{"formula": "potassium hexafluoronickelate(IV)", "sg": "Fm-3m", "xc": "PBEsol", "ν_VRH": 0.280, "polycrystalline P-wave velocity [km s⁻¹]": 3.535, "vt (polycrystal) [km s⁻¹]": 1.954, "θD^el [K]": 265.5}
{"formula": "WTiN", "sg": "R3m", "case": "on the lattice of WMoN", "xc": "PBEsol", "electronic DOS in a window of about ±0.2 eV centered on the Fermi energy [states/eV per atom]": 0.723, "Fermi-surface average of vF [10⁵ m/s]": 3.276, "direction-averaged Drude plasma frequency [eV]": 4.509, "basal-plane Drude plasma energy ħω_p [eV]": 4.287, "bare c-axis plasma frequency ωp,c [eV]": 4.922, "ρ0λ averaged over transport directions [10⁻¹⁶ Ω m²]": 8.965}
{"formula": "fluorite-type platinum dialuminide", "sg": "Fm-3m", "xc": "PBEsol", "electronic DOS in a window of about ±0.2 eV centered on the Fermi energy [states/eV per atom]": 0.392, "Fermi-surface average of vF [10⁵ m/s]": 9.924, "direction-averaged Drude plasma frequency [eV]": 7.975, "ρ0λ averaged over transport directions [10⁻¹⁶ Ω m²]": 8.211}
{"formula": "calcium carbide", "sg": "I4/mmm", "case": "+2.4% biaxial strain in the (100) plane", "experiment": "unstrained CaC2 (I4/mmm): highest zone-centre phonon = 1864 cm⁻¹ (powder, Raman at room temperature)", "xc": "r2SCAN", "remark": "without LO-TO splitting", "highest optical phonon frequency at Γ [cm^-1]": 1889}